Computed values

Task: estimate the GGA-PBEsol result for trigonal ordered In₀.₅Ga₀.₅N in P3m1.
Answer: length of lattice vector a 3.356 Å, cell parameter along the c axis 5.503 Å, theoretical density 6.577 g/cm³, avg. NN distance rNN 1.994 Å and shortest nearest-neighbor distance 1.924 Å

Q: What does LDA give for tetragonal CoAuPb₄ in I422?
A: The length of lattice vector a is 6.892 Å, the cell parameter along the c axis is 5.617 Å, the theoretical density is 13.50 g/cm³, the avg. NN distance rNN is 2.897 Å and the shortest nearest-neighbor distance is 2.809 Å.

Task: estimate the GGA-PBE result for a substitutional Sb impurity at the As site (Sb_As) (site 1 of 2) in monoclinic BaSrPd₄As₄ in C2/m (1 in 12).
Answer: length of lattice vector a 11.41 Å, lattice constant b 4.517 Å, cell parameter along the c axis 9.036 Å, ⟨dNN⟩ (dopant site, 5-fold coordination) 2.765 Å and relative change in mean atomic volume 1.578 %

Task: estimate the GGA-PBE result for a substitutional Cl impurity at the O site (Cl_O) (4-fold site) in orthorhombic SrRuO₃ in Imma (16.7% Cl).
Answer: length of lattice vector a 5.878 Å, lattice constant b 8.081 Å, cell parameter along the c axis 5.878 Å, ⟨dNN⟩ (dopant site, 2-fold coordination) 2.401 Å and relative change in mean atomic volume 11.95 %

Q: What does PBE+D3(BJ) give for hexagonal InGaSSe in P6̄m2?
A: The length of lattice vector a is 3.804 Å and the cell parameter along the c axis is 16.25 Å.

Task: estimate the PBE+D3(BJ) result for trigonal WMoSe₃Te in P3m1.
Answer: length of lattice vector a 3.331 Å and cell parameter along the c axis 13.01 Å

Q: What does GGA-PBEsol give for a substitutional Te impurity at the P site (Te_P) (4-fold site) in monoclinic Au₂P₃ in C2/m (5.56% Te)?
A: The length of lattice vector a is 5.851 Å, the lattice constant b is 14.63 Å, the cell parameter along the c axis is 4.731 Å, the ⟨dNN⟩ (dopant site, 4-fold coordination) is 2.600 Å and the relative change in mean atomic volume is 3.178 %.

Q: What does GGA-PBEsol give for rhombohedral ordered Ga₀.₆Al₀.₄As in R3m?
A: The length of lattice vector a is 4.007 Å, the cell parameter along the c axis is 49.04 Å, the theoretical density is 4.658 g/cm³, the avg. NN distance rNN is 2.452 Å and the shortest nearest-neighbor distance is 2.448 Å.

Q: What does GGA-PBE give for rhombohedral K₂HCl in R3̄m?
A: The length of lattice vector a is 4.270 Å, the cell parameter along the c axis is 21.04 Å, the theoretical density is 1.719 g/cm³, the avg. NN distance rNN is 2.981 Å and the shortest nearest-neighbor distance is 2.934 Å.

Q: What does PBE+D3(BJ) give for a substitutional As impurity at the Se site (As_Se) (next to 3 Hf) in trigonal HfTiSe₂Te₂ in P3m1 (25% As)?
A: The length of lattice vector a is 3.647 Å, the cell parameter along the c axis is 12.48 Å, the ⟨dNN⟩ (dopant site, 3-fold coordination) is 2.662 Å and the relative change in mean atomic volume is -2.907 %.

In experiments on TaN (P-6m2), a = 2.938, c = 2.883 Å (diffraction).
Task: estimate the GGA-PBE result for WC-type TaN.
Answer: length of lattice vector a 2.952 Å and cell parameter along the c axis 2.900 Å

Q: What does GGA-PBEsol give for tetragonal ordered CdS₀.₅Se₀.₅ in P4/mmm?
A: The length of lattice vector a is 3.900 Å, the cell parameter along the c axis is 5.519 Å, the theoretical density is 6.643 g/cm³, the avg. NN distance rNN is 2.758 Å and the shortest nearest-neighbor distance is 2.758 Å.